Calculations on Cs2AgRhCl6 (Fm-3m) with DFT-HSE06 yield a calculated smallest direct gap of 2.296 eV and a median energy of the optical transitions of 8.562 eV.

With DFT-PBEsol, we obtain for tetrataenite (FeNi) an energy of formation of -0.05 eV per atom.

With DFT (LDA), we obtain for In2PAs (P3m1) an elastic constant C44 of 24.99 GPa, a Poisson's ratio (Hill average) of 0.298, a Vickers hardness (empirical estimate) of 4.619 GPa, a longitudinal speed of sound in a polycrystal of 4.444 km/s, a transverse speed of sound in a polycrystal of 2.382 km/s and an elastic Debye temperature of 267.9 K.

With MACE-MPA-0 (machine-learned potential), we obtain for A15 Ta3Sn (P = 6 GPa) a volume of 18.0 Å³ per atom. As measured, Ta3Sn (Pm-3n) at ambient pressure has a volume of 18.36 Å³/atom (diffraction).

Calculations on Y2AlSi (Amm2) with DFT-r2SCAN yield an energy of formation of -0.75 eV per atom.

Calculations on HfCo5 (F-43m) with DFT-r2SCAN yield a density of states within about 0.2 eV of the Fermi level of 1.097 states/eV per atom, a spin polarisation near the Fermi level of -61.27 %, a shear modulus (Hill average) of 67.79 GPa, a Young's modulus (Hill average) of 181.1 GPa, an elastic constant C11 of 234.4 GPa and an elastic constant C12 of 158.0 GPa.

Calculations on ZnCN2 (P63/mmc) with DFT-PBEsol yield a mean electron mass of 0.46 electron masses.

Calculations on MnIr3Al2 (P4/mmm) with MACE-MPA-0 (machine-learned potential) (remark: not the ground state) yield a bulk modulus of 257 GPa.

With DFT-r2SCAN, we obtain for Zr3Ta3In2 (I4mm) an elastic constant C33 of 147.4 GPa, an elastic constant C44 of 76.63 GPa, a Poisson's ratio (Hill average) of 0.309, a longitudinal speed of sound in a polycrystal of 4.333 km/s, a transverse speed of sound in a polycrystal of 2.280 km/s and an elastic Debye temperature of 276.9 K.

With RPA@r2SCAN, we obtain for BrI (P63/mmc) (remark: doubtful: it includes the strain energy of another functional's geometry) an energy of formation of 0.36 eV per atom. In experiments on BrI (Cmc21), the formation enthalpy is -10.5 kJ/mol (298 K).

Calculations on CrNb3C2N2 (P3m1) with MACE-MPA-0 (machine-learned potential) yield a lowest optical phonon at the zone centre (negative if imaginary) of 91.85 cm⁻¹.

Calculations on Ir2PtAl3 (P4/mmm) with DFT-HSE06 yield a density of states within about 0.2 eV of the Fermi level of 0.151 states/eV per atom.

Calculations on Cd2PbSiSb4 (I-42m) with DFT-r2SCAN yield a volume of 33.4 Å³ per atom.

With DFT (LDA), we obtain for Rh3Sn4 (R-3m) (remark: doubtful: it includes the strain energy of another functional's geometry) an energy of formation of -0.37 eV per atom.

With TM, we obtain for CuCrTe2 (R-3m) (at 6 GPa) a net moment of 0.61 μB per atom.

With optB88-vdW, we obtain for C10H6Br2AuI4N2 (P-1) (remark: doubtful: it includes the strain energy of another functional's geometry) an energy of formation of 0.01 eV per atom.

Calculations on BaCa2Zn2CdIn (R3m) with PET-OMAD-S (machine-learned potential) yield an energy of formation of -0.27 eV per atom.

Calculations on TiMoReSe6 (Cm) (biaxially strained by -3.6% in the (010) plane, cell otherwise fixed) with r2SCAN+rVV10 yield a mean distance to the nearest neighbour of 2.499 Å, a shortest distance from Re to its first shell of neighbours of 2.499 Å and a longest distance from Re to its first shell of neighbours of 2.499 Å.

With DFT (LDA), we obtain for TaW3S8 (P-6m2) (remark: doubtful) a density of states within about 0.4 eV of the Fermi level of 0.184 states/eV per atom.

With r2SCAN+D3(BJ), we obtain for C18H4Cl4Sb4S4 (P-1) (remark: doubtful: the cells may differ in a second way, such as a distortion that only some of them made, so their differences needn't come from the stated change) a hole mass (harmonic mean over directions) of 2.710 m_e.

With HISS, we obtain for GaAl3P2As2 (Amm2) a calculated band gap of 2.21 eV.

With DFT-HSE06, we obtain for NaCuSe (Cmme) (+2% biaxial strain in the (001) plane, other dimensions held) a calculated smallest direct gap of 3.289 eV and a median energy of the optical transitions of 6.043 eV.

Calculations on BaAgZn6 (P4/mmm) with PET-MAD-S 1.6 (machine-learned potential) yield a lowest optical phonon at the zone centre (negative if imaginary) of 13.35 cm⁻¹.

Calculations on Hf2ZrTiO8 (P-42m) ((001) in-plane biaxial strain of -1%) with DFT-PBEsol yield a static permittivity of 31.0.